Computed values

Q: What does GGA-PBEsol give for L12 NaPb3?
A: The density is 9.382 g/cm³, the mean distance to the nearest neighbour is 3.430 Å, the lattice constant a is 4.850 Å and the mean distance from the Na site to its 12 nearest neighbours is 3.430 Å.
Experimentally, NaPb3 (Pm-3m) has a = 4.888 Å.

Q: What does GGA-PBEsol give for RhTe2 (Pa-3)?
A: The density is 8.950 g/cm³, the mean distance to the nearest neighbour is 2.652 Å, the lattice constant a is 6.429 Å and the mean distance from the Rh site to its 6 nearest neighbours is 2.652 Å.
In experiments on it, the density is 8.89 g/cm³ (pyrite, polycrystal, X-ray density from lattice parameter) and a = 6.441 Å (pyrite, low form).